Computed values

Compound & Symmetry & Method & Remark & Volume [Å³ per atom] & expt. \\
\hline
cesium hydroxide & #36 & BEEF-vdW & - & 23.0 & - \\
orthorhombic europium manganite & - & r2SCAN & - & 11.2 & volume = 11.67 Å³/atom (diffraction) \\
olivine-type Mg2GeSe4 & - & optB88-vdW & - & 24.3 & - \\
ZrCa3Si2O9 & #14 & PBEsol & - & 12.9 & volume = 13.05 Å³/atom (diffraction) \\
β-sodium disulfide & - & RPBE & - & 24.2 & Na2S2 (R-3m): volume = 26.23 Å³/atom (diffraction) \\
beryllium & #194 & optB86b-vdW & - & 7.9 & volume = 8.11 Å³/atom (diffraction) \\
cubic RbBH4 & F-43m & PBEsol & - & 13.4 & - \\
strontium & #225 & r²SCAN+rVV10 & - & 56.2 & volume = 56.32 Å³/atom (diffraction) \\
alpha-phosphorus sesquisulfide & - & revTPSS & it relaxed far from the starting structure & 41.9 & volume = 24.29 Å³/atom (diffraction) \\
sodium ditungstate & #64 & revPBE & - & 15.8 & volume = 14.36 Å³/atom (diffraction) \\
PtHg & P4/mmm & r²SCAN+D4 & - & 17.4 & volume = 16.88 Å³/atom (diffraction) \\
manganese metasilicate & #14 & r²SCAN+D4 & - & 11.3 & volume = 11.39 Å³/atom (diffraction) \\
CaFeSi2O6 & C2/c & RPBE & - & 12.0 & volume = 11.35 Å³/atom (diffraction) \\
GaMnFe2 & #225 & PBE & - & 11.5 & - \\
MnPt & P4/mmm & SCAN & - & 14.3 & volume = 14.66 Å³/atom (diffraction) \\
lanthanum nickel carbide & #38 & vdW-DF-cx & - & 13.6 & - \\
silver molybdate & #227 & LAK & - & 15.0 & volume = 14.45 Å³/atom (298 K, diffraction) \\
LiCaAlF6 & P-31c & vdW-DF3-opt2 & - & 11.6 & volume = 11.63 Å³/atom (diffraction) \\
zircon-type LuPO4 & I41/amd & LDA & - & 11.1 & volume = 11.45 Å³/atom (diffraction) \\
delafossite LaCuO2 & R-3m & revTPSS & - & 18.1 & volume = 18.10 Å³/atom (diffraction) \\
NiGd & #63 & RPBE & - & 21.5 & volume = 20.66 Å³/atom (diffraction) \\
TaTl3S4 & #217 & HSEsol & - & 27.8 & volume = 28.20 Å³/atom (diffraction) \\
antimony(III) oxide & #227 & revPBE & - & 25.6 & volume = 17.17 Å³/atom (diffraction) \\
antimony arsenide & #160 & HSE06+D3 & - & 24.1 & SbAs (R-3m): volume = 25.35 Å³/atom (diffraction) \\